Calculations on fluorite-type CoSi2 (Fm-3m) (+2% biaxial strain in the (110) plane) with DFT-PBEsol yield a volume per atom of 12.7 Å³/atom. In experiments on unstrained CoSi2 (Fm-3m), the volume is 12.87 Å³/atom (diffraction).